First-principles data

GGA-PBE run on chalcopyrite copper aluminum disulfide [I-42d], (110) facet, 9.4 Å thick finished: IP = 5.55 eV
HSE06@PBE run on 3C-silicon carbide [F-43m], (110) facet, film thickness: 6.2 Å, termination: H finished: IP = 5.80 eV
PBE+D3 run on antimony selenide (Sb2Se3) [Pnma], 2D form, 1-layer-thick film finished: IP = 5.17 eV [measured: Sb2Se3 (orthorhombic, Pbnm setting, Pnma): ionisation energy 5.13 eV ((100) face, XPS valence band edge and secondary electron cut-off)]
GGA-PBEsol run on Cd2Pb3S3Te2 [R3m], (11-20) facet, 4.2 Å thick finished: IP = 5.00 eV
GGA-PBE run on CaMgS2 [R-3m], (10-10) facet, 6.7 Å thick finished: IP = 5.09 eV
rev-vdW-DF2 run on orthorhombic magnesium silicon nitride [Pna21], (010) facet, 12.9 Å thick finished: IP = 5.73 eV
r2SCANh run on Mg2S3SeZn2 [P3m1], (11-20) facet, 9.9 Å thick finished: IP = 6.46 eV
HSE03 run on Hf2Se6Zr, 2D form finished: IP = 5.86 eV